Tm2Te4SO14 (P-1) / r2SCAN / volume per atom 14 Å³ per atom [measured: volume = 14.01 Å³/atom (100 K, diffraction)]
Sn<sub>2</sub>ZnAuSr (I-4m2) / r2SCAN / ρλ along the worst axis 27.4 ×10⁻¹⁶ Ω m²
RuCo<sub>2</sub>La (R-3m) / r2SCAN / nearest-neighbour Co–Ru distance 2.43 Å / nearest-neighbour La–Co distance 2.82 Å
Al2PtIrFe2Mn2 (P-4m2) / r2SCAN / Al quadrupolar coupling constant C<sub>Q</sub> (absolute value) 2.02 MHz / maximum aluminum nuclear quadrupole resonance (NQR) frequency 0.568 MHz
Pd<sub>6</sub>CrMg (P4/mmm) / r2SCAN / volume per atom 15 Å³ per atom
PbK<sub>2</sub>P<sub>2</sub>O<sub>7</sub> (P-1) / HSE06 / theoretical smallest direct band-gap energy E<sub>g</sub>,dir 5.75 eV / theoretical band gap including spin-orbit coupling 5.26 eV / theoretical SOC-corrected minimum direct gap 5.33 eV
AlLaGe<sub>2</sub> (Cmcm) / r2SCAN / La 5d contribution to N(E<sub>F</sub>) in states per eV per La atom 0.42 / La 4f contribution to N(E<sub>F</sub>) in states per eV per La atom 0.13 / Al 3p contribution to N(E<sub>F</sub>) in states per eV per Al atom 0.17 / Ge 4s contribution to N(E<sub>F</sub>) in states per eV per Ge atom 0.054 / Ge 4p contribution to N(E<sub>F</sub>) in states per eV per Ge atom 0.24
OsReTi<sub>2</sub> (Fm-3m) / r2SCAN / mean net atomic charge of Ti from Bader analysis 1.43 e / mean net atomic charge of Re from Bader analysis -1.18 e / mean net atomic charge of Os from Bader analysis -1.68 e
La<sub>2</sub>SbO<sub>5</sub>F (P2<sub>1</sub>/c) / r2SCAN shifted to the HSE06 gap / n(589 nm) at 13° from the a axis 1.97 / refractive index along the b axis at 589 nm 1.99 / principal index of refraction at λ = 589 nm with vibration direction 45° from c 2.00
Nb4GaC2N (P-6m2) / r2SCAN / L* value 76 / CIELAB a* -2 / CIELAB yellow-blue coordinate b* 2 / CIELAB chroma 2
RbFeCl4 (Pnma) / r2SCAN+U+rVV10 / ⟨μ<sub>spin</sub>(Fe)⟩ including induced moments 5 μB
Ir<sub>5</sub>TaZr<sub>6</sub> (Cmmm), 193Ir Mössbauer spectrum / r2SCAN / mean IS (vs. metallic Ir) 1.52 mm/s
SrB<sub>12</sub>H<sub>12</sub> (P31c) / r2SCAN / per-atom electron population of the occupied B(2p) states 2.4 / occupied B 2p band center relative to the valence band maximum -2.35 eV / per-atom electron population of the occupied H(1s) states 1.0 / occupied H 1s band center relative to the valence band maximum -2.48 eV
C<sub>2</sub>H<sub>4</sub>K<sub>2</sub>N<sub>2</sub>O<sub>5</sub> (P2<sub>1</sub>/c) / r2SCAN+rVV10 / conduction-band mass along the layers 9.6 m₀ / density-of-states mass of conduction electrons 10 m₀ / effective density of states for electrons at T = 300 K 8.5e+20 cm⁻³ / energy separation to the next conduction band 0.00 eV / hole effective mass 13 m₀ / in-plane m<sub>h</sub>* 25 m₀
Tl3UI2F6 (C2/m) / r2SCAN+U / volume per atom 31 Å³ per atom
Li2HgMnCl6 (R3) / HSE06 / theoretical E<sub>gap</sub> 3.2 eV